DFT results

| Formula | Space group | System | Method | Theoretical energy gap [eV] | measured |
|---|---|---|---|---|---|
| trigonal AsGa6N5 | #157 | - | mBJ | 2.14 | - |
| MnBeGeSiAs4 | I-4 | - | DFT-HSE06 | 0.62 | - |
| tetragonal ordered Zn0.5Cd0.5At2 | #82 | 1 + 1 superlattice | rev-vdW-DF2 | 1.50 | - |
| W5MoAl2 | P-4m2 | - | DFT-r2SCAN | 0.00 | - |
| rhombohedral Al5As2P2Sb | #160 | - | rSCAN | 0.60 | - |
| rhombohedral KH (potassium hydride) | #160 | - | DFT (LDA) | 3.03 | - |
| monoclinic ordered GaP0.25Sb0.75 | #8 | -2.4% biaxial strain in the (001) plane | DFT-PBEsol | 0.00 | - |
| orthorhombic Ag3PS4 (silver orthothiophosphate) | #31 | +1.5% biaxial strain in the (001) plane, other dimensions held | DFT-HSE06 | 2.16 | unstrained Ag3PS4 (Pmn21): optical gap 2.43 eV (at room temperature, by diffuse reflectance) |